DFT results

- NbS2F2 in P-1, no. 2, freestanding sheet, 2-layer-thick film: PET-MAD-S 1.6+D3(BJ) (machine-learned potential) cleavage energy 0.3 J/m2
- In3GaSe2S2 in Pm, no. 6, neutral antisite In on the Ga sublattice (In_Ga) (next to 1 In and 3 S), 32-atom simulation cell, with respect to the elemental phases: LDA E_form 0.0 eV
- Ga3AlP3Sb in Amm2, Zn substituting for Al, 1 in 4: PBEsol energy of substitution 0.5 eV
- β-B2O3 in Cmc21, (010) surface, 6.9 Å film: HSE06 calculated energy gap 8.4 eV [measured: bulk B2O3 (phase not stated): band gap 9.0 eV]
- Sc5Ga3N8 (scandium gallium nitride) in P2/m, no. 10: DD-r2SCANH calculated max. energy gap near EF 2.262 eV, calculated energy gap between occupied and unoccupied states 2.262 eV
- Mn-Pd-Cu-Ni compound MnPd4Cu3Ni in Fmm2, no. 42: MACE-MPA-0 (machine-learned potential) speed of sound (shear waves, polycrystal) 2.472 km s⁻¹, elastic Debye temperature θD 344.3 K
- Cr-Ir-Pt compound CrIrPt2 in P4/mmm, no. 123: PBEsol+DMFT long-time d-shell moment in the paramagnet (maximum over sites) 2.693 Bohr magnetons, maximum short-time (τ = 0) d-shell moment 3.190 Bohr magnetons
- MAX-phase Ti2GaC, Se dopant on a C site (Se_C), 1 in every 8 substituted: PET-MAD-S 1.6 (machine-learned potential) energy of substitution 2.2 eV
- La3TiSb5 (lanthanum titanium antimonide) in P6_3/mcm, no. 193, Hf dopant on a Ti site (Hf_Ti), 1 in every 4 substituted: HSE06 (remark: doubtful) electronic density of states near the Fermi level (within about 0.4 eV) 0.244 states/eV per atom
- Cd2SnO4 (dicadmium stannate) in C2/m, no. 12: HISS+SOC electron band mass 0.25 m₀ [measured: Cd2SnO4 (Fd-3m): electron mass 0.22 m_e (film, method of four coefficients)]
- scheelite-type neodymium orthoarsenate, (0 0 1)-oriented surface, thickness t = 8.6 Å: PET-OMat-S (machine-learned potential) surface energy 0.7 J/m2
- VPt3S4Se4 in Pm: rVV10 V/N 20 A^3/atom
- Zr-Ru compound Zr4Ru in I4/m, no. 87, (1 0 0)-oriented surface, thickness t = 11.7 Å: rev-vdW-DF2 (remark: doubtful: it includes the strain energy of another functional's geometry) surface energy 2.1 J/m2
- GaBN2 in P3m1, (11-20) surface, 4.3 Å film: AM05 ionisation energy 5.1 eV
- MgTl2SiTeSe3 in Cm, no. 8: AM05 electron band mass 0.30 m₀
- In3Ga5Se6S2 in P3m1, no. 156, neutral In vacancy (V_In) (site 1 of 3), 48-site supercell: optB88-vdW calculated max. energy gap near EF 0.351 eV, calculated energy gap between occupied and unoccupied states 0.000 eV